Simulation summary

With PET-OMAD-S (machine-learned potential), we obtain for TaNbW2Si8 in Cmmm, No. 65 (Cmmm atomic arrangement with 50% mixed pairs) a cell volume per atom of 13.9 Å³/atom. Calculations on GeSiO4 in I-4m2, No. 119 with DFT (PBEsol) yield a cell volume per atom of 9.6 Å³/atom. When PdCu (Pm-3m) is measured, the volume is 13.34 Å³/atom (diffraction). With MS2, we obtain for B2 PdCu in Pm-3m, No. 221 a cell volume per atom of 13.0 Å³/atom. Calculations on RuCo2PtSi8 in P4/mmm, No. 123 with RPBE yield a cell volume per atom of 14.6 Å³/atom. Calculations on SrPbZrRuO6 in Pmmm, No. 47 with SevenNet-0 (machine-learned potential) yield a cell volume per atom of 13.8 Å³/atom. With PET-OMAD-S+D3(BJ) (machine-learned potential), we obtain for Al8Se7S in Pm, No. 6 a cell volume per atom of 22.9 Å³/atom. With SevenNet-l3i5 (machine-learned potential), we obtain for ScGa2AlN4 in Pm (-2% uniaxial strain along [010]) a cell volume per atom of 12.0 Å³/atom. With SevenNet-0 (machine-learned potential), we obtain for BaSnHf2O6 in I-42m, No. 121 a cell volume per atom of 14.4 Å³/atom. With rev-vdW-DF2, we obtain for SnReS3Se in P3m1, No. 156 a cell volume per atom of 21.1 Å³/atom. With PET-OMat-S (machine-learned potential), we obtain for Y2CuGa8 in P4/mmm, No. 123 a cell volume per atom of 19.0 Å³/atom. Calculations on CdZnSe2 in P3m1, No. 156 with DFT (r2SCAN) yield a cell volume per atom of 25.6 Å³/atom. Calculations on Sn2GeS3 in P-3m1, No. 164 with DFT (PBEsol) yield a cell volume per atom of 22.1 Å³/atom. Calculations on Ag6ZnIn in P4/mmm, No. 123 (under uniaxial strain of -1.6% in the [100] direction) with DFT (PBE) yield a cell volume per atom of 18.0 Å³/atom. Experimentally, Mo6Co7 (R-3m) has a volume of 12.90 Å³/atom (diffraction). With DFT (PBEsol), we obtain for Mo6Co7 μ phase a cell volume per atom of 12.3 Å³/atom. With EAM (force field), we obtain for Fe5Pt3Ni4 in Pm (-2.4% biaxial strain in the (001) plane) a cell volume per atom of 11.4 Å³/atom. With rigid-ion Morse (force field), we obtain for MgZnO2 in Cm, No. 8 (-2% (001) biaxial strain) a cell volume per atom of 11.7 Å³/atom. Calculations on Sr2OCl2 in Cmmm, No. 65 (pressure: 6 GPa) with PET-OMAD-S (machine-learned potential) yield a cell volume per atom of 20.7 Å³/atom. Experiment gives SiO2 (Fd-3m) a volume of 15.04 Å³/atom (diffraction). With TPSS, we obtain for SiO2 in Fd-3m, No. 227 a cell volume per atom of 17.2 Å³/atom. With DFT-LDA, we obtain for NaTl-type LiCd in Fd-3m, No. 227 a cell volume per atom of 16.9 Å³/atom. Calculations on PbCdSeTe in R3m, No. 160 (pressure: 2 GPa) with DFT (PBE) yield a cell volume per atom of 28.2 Å³/atom. With DFT-LDA, we obtain for SnGeS2 in P4/mmm, No. 123 a cell volume per atom of 21.1 Å³/atom. With DFT (PBEsol), we obtain for Sr2HfTiO6 in P4/mmm, No. 123 (+3% (001) biaxial strain) a cell volume per atom of 13.4 Å³/atom. Calculations on Na6AsPS4Se4 in P1, No. 1 (-0.5% (001) biaxial strain) with PET-OMAD-S+D3(BJ) (machine-learned potential) yield a cell volume per atom of 20.8 Å³/atom. When unstrained MgTe2 (Pa-3) is measured, the volume is 28.89 Å³/atom (diffraction). Calculations on pyrite-type MgTe2 (+0.75% (111) biaxial strain) with DFT (PBE) yield a cell volume per atom of 30.2 Å³/atom.